Calculated properties

## monoclinic Gd₃O₃Sb [C2/m, monoclinic], barium incorporated on the gadolinium sublattice (BaGd) (site 2 of 3), 16.7% Ba
HSE06 results
remark: not the ground state
total spin magnetic moment of the cell: 34.8 μB
highest spin moment of any atom: 6.927 μB

## trigonal CHfNTa [P3m1, trigonal]
HSE06 results
N(E) within ~0.2 eV of E_F: 0.157 states/eV per atom
Fermi-surface average of v_F: 5.331 10⁵ m/s

## Pd6Ag2B [Fm-3m], (111) surface, 4.6 Å film
HSE12s results
remark: doubtful
work function Φ: 4.86 eV

## orthorhombic BrCl₃Cs₂Mg [Immm, orthorhombic]
HSE06 results
Debye temperature derived from elastic moduli: 161.5 K

## tetragonal Cs₂Ga₃ [I4/mmm, tetragonal], (101) face, 5.8 Å film
r2SCAN results
average nearest-neighbor distance ⟨d_NN⟩: 3.016 angstrom
z_max − z_min of the slab's atomic positions: 4.225 angstrom
shortest interatomic distance: 2.493 angstrom

## CdHg3S2Te2 [Amm2], neutral Hg vacancy (site 2 of 2), 32-atom cell
HSE06 results
calculated largest energy gap near the Fermi level: 0.286 eV
calculated gap between the highest occupied and lowest unoccupied levels: 0.000 eV

## cubic Mn₄MoV [F4̄3m, cubic], cobalt incorporated on the manganese sublattice (Co_Mn), 1 in 16
HSE06 results
N(E) within ~0.4 eV of E_F: 0.807 states/eV per atom

## orthorhombic Al₄Co₆TiW [Pmmm, orthorhombic]
BEEF-vdW results
remark: doubtful: it includes the strain energy of another functional's geometry
heat of formation: -0.42 eV/atom

## hexagonal PtS₂ (platinum disulphide) [P6₃mc, hexagonal]
sX-LDA results
calculated smallest valence-to-conduction band gap at the same k-point: 1.429 eV
median energy of optical transitions: 3.292 eV

## trigonal Ag₂GaMg₆ [P3̄m1, trigonal], neutral silver vacancy (VAg), 36-atom cell
PBEsol results
N(E) within ~0.4 eV of E_F: 0.315 states/eV per atom

## triclinic MoNbS₃Se [P1, triclinic], iodine incorporated on the selenium sublattice (ISe), 1 in 6
HSE06+D3(BJ) results
N(E) within ~0.4 eV of E_F: 0.321 states/eV per atom

## Cd5Se3Te2 [R3m], (010) surface, 8.8 Å film
SOGGA results
EA: 4.14 eV

## trigonal As₂RhZr₆ [P31m, trigonal], neutral arsenic-on-zirconium antisite defect (AsZr) (14-fold site), 27-atom cell
vdW-DF2 results
N(E) within ~0.4 eV of E_F: 0.744 states/eV per atom

## CaF2-type nickel disilicide, vanadium incorporated on the silicon sublattice, 3.85% V
PBEsol+DMFT results
highest long-lived on-site d-electron moment in the paramagnetic (PM) phase: 1.741 μB
max. instantaneous d moment: 2.489 μB

## monoclinic C₄Hf₃W [C2/m, monoclinic], (010) face, 6.4 Å film
r2SCAN results
work function Φ: 3.68 eV

## monoclinic ordered In₀.₆Ga₀.₄Te [C2/m, monoclinic], neutral indium-on-tellurium antisite defect (InTe) (site 1 of 3), 30-atom cell
BEEF-vdW results
N(E) within ~0.4 eV of E_F: 0.366 states/eV per atom

## monoclinic Ag₃Co₂Cu₂ [Cm, monoclinic], neutral silver-on-cobalt antisite defect (AgCo) (next to 5 Ag, 2 Co and 5 Cu), 35-atom cell
SCAN+rVV10 results
remark: doubtful: the cells may be in different spin or electronic states, so their differences needn't come from the stated change
N(E) within ~0.4 eV of E_F: 0.349 states/eV per atom
spin polarization near the Fermi level: -23.09 %
total spin magnetic moment of the cell: 16.82 μB
highest spin moment of any atom: 1.955 μB

## tetragonal CoSiZr [P4/nmm, tetragonal], (100) face, 9.3 Å film
LDA results
remark: doubtful: it includes the strain energy of another functional's geometry
surface formation energy: 2.59 J/m2

## orthorhombic PtSi [Pnma]
PET-OMAD-S (machine-learned potential) results
mean atomic volume: 14.9 A^3/atom
experiment: volume = 14.79 Å³/atom (diffraction)

## monoclinic BeCdS₄Zn₂ [Cm, monoclinic], chlorine incorporated on the sulfur sublattice (ClS) (site 1 of 8), 1 in 16
HSE06 results
remark: doubtful: it includes the strain energy of another functional's geometry
substitution energy: 1.46 eV

## monoclinic Ge₂N₂O [Cm, monoclinic], zinc incorporated on the germanium sublattice (ZnGe), 1 in 12
r2SCAN results
total spin magnetic moment of the cell: 2 μB
highest spin moment of any atom: 0.631 μB

## tetragonal MgNiSi [P4/nmm, tetragonal], (100) face, 9.6 Å film
HSE06 results
work function Φ: 4.32 eV

## trigonal CoSTe [P3m1, trigonal]
LDA results
N(E) within ~0.2 eV of E_F: 0.565 states/eV per atom
Fermi-surface average of v_F: 4.637 10⁵ m/s

## monoclinic Mo₄Ta₄W₃ [C2/m, monoclinic], (100) face, 14.3 Å film
r2SCAN results
surface formation energy: 3.38 J/m2

## Mg2Ni3As [R-3m], neutral Ni vacancy, 24-atom cell
AM05 results
N(E) within ~0.4 eV of E_F: 0.507 states/eV per atom

## monoclinic Al₂V₅ [C2/m, monoclinic]
LDA results
N(E) within ~0.2 eV of E_F: 1.224 states/eV per atom

## cubic TiV₂ [Fd3̄m, cubic], neutral vanadium vacancy (Vac_V), 24-atom cell
PBEsol results
N(E) within ~0.4 eV of E_F: 1.566 states/eV per atom

## PbGe3Si14C2 [Pm]
HSE06 results
remark: doubtful: it includes the strain energy of another functional's geometry
mixing enthalpy with respect to R3m Ge₂Si₇C and R3m Pb₂Si₇C: 40.15 meV/atom

## trigonal B₄HfY [P3̄m1, trigonal], titanium incorporated on the hafnium sublattice (TiHf), 1 in 9
PBEsol results
substitution energy: 0.25 eV

## rhombohedral Bi₂SSe₂ [R3m, rhombohedral], 2D sheet, 1 layer
r²SCAN+rVV10 results
electron effective mass m*: 0.13 mₑ

## Hf6GeAs2 [P-62m], (10-10) surface, 18.7 Å film
PBEsol results
calculated bandgap energy: 0.00 eV

## tetragonal Mg₂Rh₂Sr [P4/mbm, tetragonal], neutral strontium vacancy (VSr), 30-atom cell, from the pure elements
LDA results
remark: doubtful: it includes the strain energy of another functional's geometry
defect formation energy: 1.75 eV